First-principles data

Within HSE06, Hg2RhAl3 (space group #166) (at p = 10 GPa) is found to have a mean density of states in a window of roughly ±0.2 eV centred on EF of 0.195 states/eV per atom, a VRH shear modulus G of 44.82 GPa, a Young's modulus (Voigt–Reuss–Hill average) of 121.9 GPa, a C11 of 175.5 GPa, a C12 of 108.3 GPa and a C13 of 119.3 GPa.
Pb2CdZnO2S2 (space group P3m1) was studied in r2SCAN+rVV10, where its bulk modulus equals 71 GPa.
Sr3RhC3P2N (space group Pm) was studied in SevenNet-l3i5 (machine-learned potential), where its lowest zone-center optical phonon frequency (negative if imaginary) equals 39.74 cm^-1.
Within rev-vdW-DF2, ScAs3Se4Te2 (space group #8) is found to have an enthalpy of formation of -0.43 eV per atom.
ZrSiC2 (space group #186) was studied in LDA, where its calculated energy gap equals 0.69 eV.
MnPd8 (space group #139) (ferromagnetic order) was studied in r2SCAN, where its mean density of states in a window of roughly ±0.4 eV centred on EF equals 0.980 states/eV per atom, its spin polarisation in the vicinity of the Fermi level equals -14.79 % and its maximum local spin moment equals 4.264 μ_B.
RbRhS2 (space group R-3m) was studied in PBEsol, where its lowest zone-center optical phonon frequency (negative if imaginary) equals 83.89 cm^-1.
Within SCAN, Hf2Ni3Si4 (space group #164) (remark: doubtful: it includes the strain energy of another functional's geometry) is found to have an enthalpy of formation of -0.43 eV per atom.
Within r2SCAN, Mg2LaTaO6 (space group #148) is found to have an average volume per atom of 12.8 Å³ per atom.
GdNbO4 (space group C2/c) was studied in r2SCAN, where its directionally averaged hole effective mass (harmonic mean) equals 1.662 m0 and its maximum local spin moment equals 6.934 μ_B.
La3YSc2O6 (space group #12) (under uniaxial strain of +0.5% in the [001] direction) was studied in r2SCAN, where its a equals 6.651 angstrom, its b-axis lattice constant equals 11.48 angstrom, its unit-cell parameter c equals 6.678 angstrom, its crystallographic density Dx equals 4.785 g/cm^3, its average nearest-neighbor distance equals 2.156 angstrom and its shortest Y–neighbor distance in the first coordination shell equals 2.145 angstrom.
Within LDA, Y2Rh6Al3B (space group #187) (remark: doubtful: it includes the strain energy of another functional's geometry) is found to have an enthalpy of formation of -0.79 eV per atom.
Within WC, UWN4 (space group #123) (under biaxial strain of +1.5% in the (001) plane) is found to have a mean density of states in a window of roughly ±0.2 eV centred on EF of 0.437 states/eV per atom.
Within r2SCAN+rVV10, Na2MnF6 (space group #162) (ferromagnetic order) is found to have a maximum local spin moment of 2.571 μ_B.
Within PBEsol, TbRu4Au (space group F-43m) (on the lattice of TbMn4Au) is found to have a mean density of states in a window of roughly ±0.2 eV centred on EF of 1.929 states/eV per atom, a spin polarisation in the vicinity of the Fermi level of -26.26 % and a maximum local spin moment of 5.951 μ_B.
Within vdW-DF2, Rb4TlH5 (space group #166) is found to have a directionally averaged hole effective mass (harmonic mean) of 0.882 m0.
Within r2SCAN, CsNa2AgO2 (space group #139) (remark: doubtful) is found to have an effective mass of electrons of 0.62 m0.
Cu2MnSiSSe3 (space group Cm) was studied in PBEsol+SOC, where its maximum local spin moment equals 4.187 μ_B and its largest absolute orbital contribution to an atom's magnetic moment equals 0.008 μ_B.
Within PBEsol, Mg2YAsO6 (space group #146) (ordered, space group R3, 54% unlike pairs) is found to have an energy per atom referenced to the R3-ordered phase with 100% unlike pairs of -32.39 meV atom⁻¹.
Au2CdGeS3Se (space group #8) was studied in HSEsol, where its average volume per atom equals 22.5 Å³ per atom.
Within MACE-MPA-0 (machine-learned potential), VFeGaC (space group #164) (remark: without LO-TO splitting) is found to have a highest-frequency Γ mode without LO–TO splitting of 571 cm^-1.
RbNa2Li3P2 (space group #166) was studied in PBEsol+D3, where its effective mass of electrons equals 0.16 m0.
Sn3STe5 (space group #156) was studied in HSE06+D3(BJ) (remark: doubtful: it includes the strain energy of another functional's geometry), where its enthalpy of formation equals -0.13 eV per atom.
Within r2SCAN, tetragonal MoGe2 (under biaxial strain of +2.4% in the (100) plane) is found to have a calculated energy gap of 0.00 eV. When unstrained MoGe2 (phase not stated) is measured, the band gap is 0 eV (metallic, no gap).
monoclinic InTaO4 (under biaxial strain of -1% in the (010) plane) was studied in PBEsol, where its average volume per atom equals 12.0 Å³ per atom. In the lab, unstrained InTaO4 (P2/c) shows a volume of 11.98 Å³/atom (diffraction).
HfNi4S4 (space group #121) was studied in AM05, where its calculated energy gap equals 0.00 eV.
Within r2SCAN, Ga5Al3As8 (space group R3m) is found to have an average volume per atom of 22.8 Å³ per atom.
GdCoC2 (space group #9) was studied in HSE06, where its average volume per atom equals 12.2 Å³ per atom.
Nb3Ru5Cu4 (space group Pmmm) was studied in r2SCAN, where its enthalpy of formation equals -0.11 eV per atom.
Pb2Sb2Te3S2 (space group #8) was studied in r2SCAN, where its crystallographic density Dx equals 6.015 g/cm^3, its average nearest-neighbor distance equals 2.779 angstrom, its a equals 13.77 angstrom, its b-axis lattice constant equals 6.093 angstrom, its unit-cell parameter c equals 10.00 angstrom and its conventional-cell β equals 133.4 deg.
Within EAM (force field), ZrFePt4 (space group #216) (remark: without LO-TO splitting) is found to have a highest-frequency Γ mode without LO–TO splitting of 228 cm^-1.
Within r2SCAN, ScInN2 (space group P3m1) (-1.2% uniaxial strain along [0001]) is found to have a directionally averaged hole effective mass (harmonic mean) of 0.604 m0, a ΔE vs. the undeformed cell of 0.260 meV atom⁻¹ and a σ (uniaxial, tension positive) of -0.285 GPa.